DFT results

HSE06 hybrid DFT predicts that Ba5In (P4/mmm) (-2.4% biaxial strain in the (100) plane) has a volume per atom of 56.2 Å³ per atom. CHGNet 0.3.0 (machine-learned potential) predicts that Ag₆AsPS₈ (Pm, no. 6) has a volume per atom of 23.0 Å³ per atom. WC gives Zn2Ge (Fm-3m) a volume per atom of 17.4 Å³ per atom. DFT (PBEsol) predicts that CaSnF₆ (P312, no. 149) (pressurized to 8 GPa) has a volume per atom of 12.9 Å³ per atom. DFT (PBEsol) gives wurtz-stannite copper zinc silicon sulfide a volume per atom of 17.5 Å³ per atom. When it is measured, the volume is 18.26 Å³/atom (296 K, diffraction). r2SCAN meta-GGA gives In₅P₂Sb₃ (I4̄m2, no. 119) a volume per atom of 31.2 Å³ per atom. r2SCAN meta-GGA gives Cs2PbZnF6 (Fm-3m) a volume per atom of 18.2 Å³ per atom. PBEsol+D3(BJ) predicts that CsAlC2S3O3 (P1) has a volume per atom of 17.3 Å³ per atom. HSE06 hybrid DFT predicts that LiAgPb₂I₆ (R3, no. 146) (pressurized to 4 GPa) has a volume per atom of 33.1 Å³ per atom. BEEF-vdW gives AcSCl (F-43m) a volume per atom of 29.8 Å³ per atom. HSE06 hybrid DFT predicts that BaSbO3 (R-3) has a volume per atom of 15.2 Å³ per atom. r2SCAN meta-GGA gives half-Heusler TaRhSn (+4.5% equibiaxial strain in (001)) a volume per atom of 20.5 Å³ per atom. DFT (PBEsol) predicts that PbSe2 (Pa-3) has a volume per atom of 30.4 Å³ per atom. PET-OMAD-S (machine-learned potential) predicts that Cd₄Hg₂STe₅ (P3m1, no. 156) has a volume per atom of 32.8 Å³ per atom. r2SCAN meta-GGA predicts that Ca₂LaTaO₆ (R3̄, no. 148) has a volume per atom of 14.5 Å³ per atom. HSE06+D3 predicts that β-gallium(II) sulfide has a volume per atom of 22.0 Å³ per atom. Experimentally, it has a volume of 21.57 Å³/atom (diffraction). rVV10 gives Y₂H₂SeS₃ (Pm, no. 6) a volume per atom of 22.2 Å³ per atom. WC gives CdZn₃Se₂Te₂ (R3m, no. 160) (uniaxial strain ε = +0.75% along [112̄0]) a volume per atom of 27.1 Å³ per atom. HSE06 hybrid DFT predicts that LaRu₂Si₂N (I4/mmm, no. 139) (uniaxial strain ε = -3% along [110]) has a volume per atom of 15.6 Å³ per atom. r2SCAN meta-GGA predicts that Ca₂Zn₄B₄ON (Cmmm, no. 65) has a volume per atom of 12.1 Å³ per atom. r2SCAN meta-GGA predicts that CuAlSnSe4 (I-4) has a volume per atom of 25.1 Å³ per atom. r2SCAN meta-GGA predicts that Be₄Se₃O (P4̄3m, no. 215) has a volume per atom of 14.1 Å³ per atom. HSE06 hybrid DFT predicts that Y₃Au₂Ga (P4/mmm, no. 123) (uniaxial strain ε = -0.75% along [100]) has a volume per atom of 23.1 Å³ per atom. r2SCAN meta-GGA gives GaBP₂ (P3m1, no. 156) (uniaxial strain ε = +2% along [11̄00]) a volume per atom of 16.0 Å³ per atom. PET-OMat-S (machine-learned potential) predicts that cobalt digermanide (CoGe₂) (Cmce, no. 64) (+1.5% equibiaxial strain in (001)) has a volume per atom of 14.9 Å³ per atom. HSE06 hybrid DFT gives MgPd₄Zn₂Ga (P4/mmm, no. 123) a volume per atom of 14.6 Å³ per atom. HISS predicts that VTiTaC₃ (C2, no. 5) has a volume per atom of 9.8 Å³ per atom. optB88-vdW predicts that manganese diselenide (MnSe₂) (P6₃/mmc, no. 194) (remark: not the ground state; doubtful) has a volume per atom of 20.0 Å³ per atom. In experiments on MnSe2 (Pa-3), the volume is 22.02 Å³/atom (diffraction). HISS predicts that CuZnGaSe3 (Cm) has a volume per atom of 22.2 Å³ per atom. PET-MAD-S 1.6 (machine-learned potential) predicts that V₂Mo (P3̄m1, no. 164) has a volume per atom of 14.2 Å³ per atom. r2SCAN+rVV10 gives HfMoSe₂Te₂ (P6̄m2, no. 187) a volume per atom of 25.1 Å³ per atom. r2SCAN meta-GGA predicts that Ag₂CdSnTe₄ (I4̄2m, no. 121) has a volume per atom of 34.0 Å³ per atom.